Simulation summary

EuBe(BF4)F3 (space group R3m, #160) by r²SCAN+U, with Eu²⁺ and U = 5 eV => lowest-lying empty 4f level position calculated with r2SCAN + Hubbard U 14.1 eV, top of the occupied 4f states (r2SCAN+U) 3.2 eV
elpasolite Cs2NaFeCl6 by r²SCAN+rVV10 => ΔEf -1.9 eV/atom
Ba2CrRuO6 (space group P63mc, #186), transition: Curie by r²SCAN linear response => θCW (linear response) -959 K, magnon bandwidth from linear-response theory 204 meV
Ba2VO3N (space group Pnma) by DD-r²SCANH with spin-orbit coupling => excess of the smallest direct bandgap over the fundamental bandgap at the DD-r2SCANH level 0.15 eV
CsCdSb (space group P-6m2) by HSE06 with spin-orbit coupling => theoretical energy gap 0.5 eV
TaRhPt (space group Imm2, #44) by r2SCAN => net spin moment 0.0 μ_B/atom
tetragonal TaRu by r2SCAN => theoretical energy gap 0.0 eV
RbTi2OTe2 (space group P4/mmm, #123) by r²SCAN+rVV10 => modulus of rigidity 33 GPa, tensile modulus 80 GPa
Sr4NiCo2O9 (space group Cm) by r2SCAN => atomic volume 13 Å3/atom
RaBaFeWO6 (space group P42/mmc, #131) by r²SCAN+U => maximum local magnetic moment 3.52 μB, volume magnetization μ0M 0.00 T, lowest energy among non-FM spin configurations, referenced to FM -1 meV per magnetic atom
GaTaO4 (space group C2/m, #12) by r²SCANh => theoretical energy gap 5.6 eV [expt.: GaTaO4 (P2/c): band gap = 4.61 eV (powder, diffuse reflectance)]
Ta2NbAu (space group P42/mmc, #131), (1 0 0) slab by r2SCAN => surface energy σ 2.5 J/m^2
Li4Yb3SnBi2 (space group I4mm, #107) by r²SCAN+rVV10 => modulus of rigidity 24.9 GPa, tensile modulus 61 GPa
LiYSF2 (space group Cmcm) by r2SCAN => ΔEf -3.2 eV/atom
K2Cd3PbSb4 (space group Cm, #8) by r2SCAN => atomic volume 34 Å3/atom
CaBi3O4Cl3 (space group I4mm, #107) by r²SCAN+rVV10 => theoretical energy gap 1.3 eV
KMnCl3 (space group Pnma, #62) by r²SCAN+U => max. AM spin splitting 0.07 eV, avg. altermagnetic splitting ΔE_avg 0.006 eV, energy gain of the most stable altermagnetic configuration over the lowest non-altermagnetic one 4.5 meV per magnetic atom
CoNi14In7 (space group Amm2) by r2SCAN => maximum local magnetic moment 1.77 μB, volume magnetization μ0M 0.00 T, modulus of the electron spin polarization P(EF) 0.0 %, lowest energy among non-FM spin configurations, referenced to FM -10 meV per magnetic atom
LaYCu2Ge2 (space group P-3m1, #164) by r2SCAN => ΔEf -0.8 eV/atom
SbBO2F2 (space group Cc, #9) by r²SCAN+D4 => volumetric mass density 4.61 g/cm^3
Ba2GaO3Cl (space group P4/nmm, #129) by r2SCAN => theoretical energy gap 2.4 eV
LiAuS (space group Fddd) by HSE06 with spin-orbit coupling => ΔEg (smallest vertical gap minus band gap, HSE06 with SOC) 0.00 eV, HSE06 band gap reduction due to spin-orbit coupling 0.33 eV
SrBe2P2 (space group I4/mmm, #139) by HSEsol => net spin moment 0.0 μ_B/atom
LaBiO2Te (space group Cmcm, #63) by r²SCAN with spin-orbit coupling => valence-band-edge spin splitting calculated with r²SCAN 0.000 meV, Rashba spin-orbit coupling strength at the top of the valence band in r2SCAN 0.00 eV Å, r2SCAN spin splitting at the conduction band minimum 0.000 meV, Rashba parameter at the conduction band minimum (r2SCAN) 0.00 eV Å, ΔE_valley (VBM, r2SCAN) 0.000 meV